DFT results

crystal; space group; system; functional; result; measured
Ca2MgSe3; P-3m1; -; MN12-SX; calculated lowest direct band-gap energy E_dir 4.130 eV; -
SiSSe; C2/m; -; LDA; calculated lowest direct band-gap energy E_dir 2.350 eV; -
MgHfN₂; P3m1; -; HISS; calculated lowest direct band-gap energy E_dir 5.097 eV; -
Cs₂AuCl; Cmcm; -; DD-r2SCANH; calculated lowest direct band-gap energy E_dir 1.730 eV; -
bismuth selenoiodide; C2/m; in the BiSI lattice; LDA; calculated lowest direct band-gap energy E_dir 1.163 eV; BiSeI (Pnma): smallest direct gap = 1.39 eV (film, room-temperature photoluminescence peak)
Sc2Se3; P21/m; -; LC-ωPBE; calculated lowest direct band-gap energy E_dir 6.192 eV; Sc2Se3 (Fddd): band gap = 2.13 eV
Ge₂Sn₃S₄Se₆; P3m1; -; evGW0@r2SCAN; calculated lowest direct band-gap energy E_dir 1.225 eV; -
SrCaYAgSe₄; P2/m; ε_biax = +1.6% in the (001) plane; PBE0; calculated lowest direct band-gap energy E_dir 2.956 eV; -
ScAgS₂; P-3m1; -; HSE06; "calculated lowest direct band-gap energy E_dir 2.349 eV; hole effective mass m_h* harmonically averaged over directions 0.364 m_e"; -
antifluorite magnesium silicide; -; [111] axis strained uniaxially by +2%; HSE06; "calculated lowest direct band-gap energy E_dir 2.350 eV; elastic strain energy 2.914 meV/atom; uniaxial tensile stress (negative in compression) 2.178 GPa"; unstrained Mg2Si (antifluorite, Fm-3m): smallest direct gap = 2.27 eV (E0 transition at k = 0, tentative assignment, electroreflectance)
Hg2Mg3S5; R3m; -; GW (G0W0@r2SCAN); calculated lowest direct band-gap energy E_dir 2.011 eV; -
Pb₂Zn₂STe₃; Pm; -; M06-SX; calculated lowest direct band-gap energy E_dir 1.166 eV; -
CdB₂GeO₆; R-3; -; rMGGAC; calculated lowest direct band-gap energy E_dir 5.057 eV; -
TlCl₂Br; Cm; -; mTASK; calculated lowest direct band-gap energy E_dir 3.047 eV; -
RbNaMg₂Sb₂; P4mm; in the RbNaMg₂As₂ lattice; SG4; calculated lowest direct band-gap energy E_dir 1.055 eV; -
LiCaN; P4₂/mmc; -; evGW0@r2SCAN; calculated lowest direct band-gap energy E_dir 2.461 eV; -
FeSi-type RuSi; P213; +1% uniaxial strain along [110]; HSE06; "calculated lowest direct band-gap energy E_dir 0.860 eV; elastic strain energy 1.351 meV/atom; uniaxial tensile stress (negative in compression) 3.350 GPa"; unstrained RuSi (P213): band gap = 0.26 eV (electrical transport)
Al₂AsSb; R3m; -; MGGAC; calculated lowest direct band-gap energy E_dir 1.742 eV; -
KInS; P2₁/m; ε_biax = +3% in the (001) plane, all other strains zero; HSE06; calculated lowest direct band-gap energy E_dir 1.904 eV; -
SrNiF₆; R-3m; 8 GPa; PBEsol; calculated lowest direct band-gap energy E_dir 1.403 eV; -
Ba₂MgS₃; Immm; -; DD-r2SCANH; calculated lowest direct band-gap energy E_dir 3.619 eV; -
Zn2STe; R3m; +3.6% shear strain between [0001] and [1-100]; r2SCAN+rVV10; calculated lowest direct band-gap energy E_dir 0.756 eV; -
magnesium sesquicarbide; Pnnm; -; HSE06; calculated lowest direct band-gap energy E_dir 3.547 eV; -
Ga₃Al₂P₃Sb₂; Imm2; ε_biax = -3% in the (001) plane; r2SCAN; calculated lowest direct band-gap energy E_dir 0.587 eV; -
BaB₂HfO₆; R-3; uniaxially strained by +2% along [11-20], zero transverse strain; HSE06; "calculated lowest direct band-gap energy E_dir 6.511 eV; elastic strain energy 3.865 meV/atom; uniaxial tensile stress (negative in compression) 4.668 GPa"; -
K₄HClBr₂; P2/m; ε_biax = +1.5% in the (001) plane; HSE06; calculated lowest direct band-gap energy E_dir 4.973 eV; -
GaSBr; Pmn21; -; LDA; calculated lowest direct band-gap energy E_dir 2.045 eV; -
GeSiN2O; Cm; +1.5% biaxial strain in the (001) plane; TASK; calculated lowest direct band-gap energy E_dir 5.252 eV; -
InGeAsS; P3m1; -; rev-vdW-DF2; calculated lowest direct band-gap energy E_dir 0.680 eV; -
La2ZnTiO6; R-3; -; MS-B86bl; calculated lowest direct band-gap energy E_dir 3.414 eV; La2ZnTiO6 (P21/c): band gap = 3.9 eV (powder, diffuse reflectance)
Bi₃InS₆; R3m; ε_biax = +4.5% in the (0001) plane; vdW-DF-cx; calculated lowest direct band-gap energy E_dir 0.486 eV; -
magnesium metastannate; P2₁/m; [010] axis strained uniaxially by -2.4%; HSE06; "calculated lowest direct band-gap energy E_dir 4.301 eV; elastic strain energy 5.559 meV/atom; uniaxial tensile stress (negative in compression) -5.767 GPa"; -